Calculated properties

formula & symmetry & case & measured & functional & remark & maximum site-projected spin moment [μB] \\
\hline
H2CoO2 & C2/m & - & - & rVV10 & - & 2.588 \\
CuMnO2 & P-1 & - & ordered moment 3.05 μB (triclinic, magnetically ordered, powder, for Mn, earlier neutron diffraction) & DFT-PBEsol & - & 3.051 \\
CsNiCl3 & P63/mmc & - & ordered moment 1 μB (hexagonal, for Ni, 1.6 K) & DFT-r2SCAN & - & 1.582 \\
WMoS4 & P-3m1 & bismuth-for-molybdenum substitution, substitution level 1/8 & - & optB88-vdW & - & 0.205 \\
SrFe2P4O14 & P-1 & - & - & r²SCAN+rVV10 & not the ground state & 3.989 \\
NiO & R-3m & - & ordered moment 1.8 μB (NaCl type, rhombohedrally distorted, for Ni) & DFT-PBE & - & 1.343 \\
Mg3Zn2O5 & R-3m & neutral magnesium vacancy defect (site 1 of 2), periodic cell with 40 atoms & - & PBE+D3(BJ) & - & 0.001 \\
SnSi4C5 & Cm & neutral Si vacancy (site 3 of 4), 30-atom cell & - & DFT-r2SCAN & - & 0.392 \\
KFeTe2 & C2/c & at a (010) biaxial strain of +3% & - & DFT-PBEsol & - & 2.945 \\
Co3Al2GeO8 & Imm2 & - & - & DFT-PBEsol & - & 2.204 \\
NaCrS2 & P-3m1 & - & NaCrS2 (O3-type layered, rhombohedral, R-3m): ordered moment 3 μB (for Cr, quoted experimental value) & DFT (LDA) & - & 2.828 \\
MnGeO3 ilmenite & - & - & ordered moment 4.6 μB (for Mn, 4.2 K, time-of-flight neutron powder diffraction) & DFT-PBEsol & - & 4.377 \\
tetrataenite (NiFe) & - & (110) face, t_film = 5.3 Å & - & DFT-PBEsol & - & 2.957 \\
rutile-type VF2 & - & (001) face, t_film = 4.9 Å & - & LDA+U & - & 2.650 \\
MnCoF4 & Cmm2 & - & - & SCAN & - & 4.619 \\
Cr2SiO4 & Fdd2 & - & - & DFT-PBEsol & - & 3.509 \\
SiC & Imm2 & neutral silicon vacancy defect, 32-atom supercell at -3% (110) epitaxial strain & - & DFT-PBEsol & - & 0.266 \\
MnFeTe2 & P-3m1 & (10-10) face, t_film = 7.2 Å & - & DFT-PBE & - & 3.524 \\
MnFeB8 & P2/m & - & - & DFT-r2SCAN & - & 0.673 \\
CrF2 & P21/c & (001) face, t_film = 9.4 Å & - & DFT-PBE & - & 3.863 \\
Sr2TlAsI2 & P-6m2 & neutral arsenic vacancy defect, +0.75% biaxial epitaxial strain on (0001) (ordered-phase indexing), 24-atom simulation cell & - & DFT-PBEsol & - & 0.017 \\
hexagonal perovskite RbNiCl3 & - & - & ordered moment 1.3 μB (for Ni, neutron diffraction) & PBE+U & - & 1.740 \\
AuScO2 & R-3m & lead-for-scandium substitution, substitution level 1/7 & - & DFT-r2SCAN & - & 0.100 \\
NdYTa2O8 & P2 & - & - & r²SCANh & - & 2.688 \\